DFT results

formula	space group	method	volume per atom [Å³/atom]	expt.
YVO4	I41/amd	vdW-DF-cx	13.2	volume 13.28 Å³/atom (diffraction)
monoclinic digallium trisulfide	Cc, #9	r2SCAN0	21.8	volume 21.34 Å³/atom (294 K, diffraction)
IrAs₃ (iridium triarsenide)	Im-3, #204	vdW-DF-cx	19.2	volume 18.97 Å³/atom (diffraction)
beta-uranic oxide	-	vdW-DF3-opt2	15.2	UO3 (Pm-3m): volume 18.06 Å³/atom (diffraction)
senarmontite (antimony sesquioxide)	-	PET-OMATPES (a learned potential that was trained on r2SCAN), at its own relaxed structure and not DFT's	17.4	volume 17.17 Å³/atom (diffraction)
ordered GaSn₀.₅Ge₀.₅S₃	Fdd2, #43	optB86b-vdW	23.7	volume 23.79 Å³/atom (298 K, diffraction)
hcp Gd	P63/mmc	rVV10	32.5	volume 33.05 Å³/atom (106 K, diffraction)
1T-VSe2	P-3m1	RPBE	28.4	-
RbCu2VS4	Ama2	LDA	20.7	volume 22.71 Å³/atom (293 K, diffraction)
CdIn2S4	Fd-3m	r2SCAN	23.2	volume 22.48 Å³/atom (diffraction)
ZnSeO3	Pbca	PET-MAD (a learned potential that was trained on r2SCAN), at its own relaxed structure and not DFT's	13.5	volume 13.40 Å³/atom (diffraction)
Li₂SiO₃ (dilithium metasilicate)	Cmc2₁, #36	LAK	9.8	volume 9.84 Å³/atom (diffraction)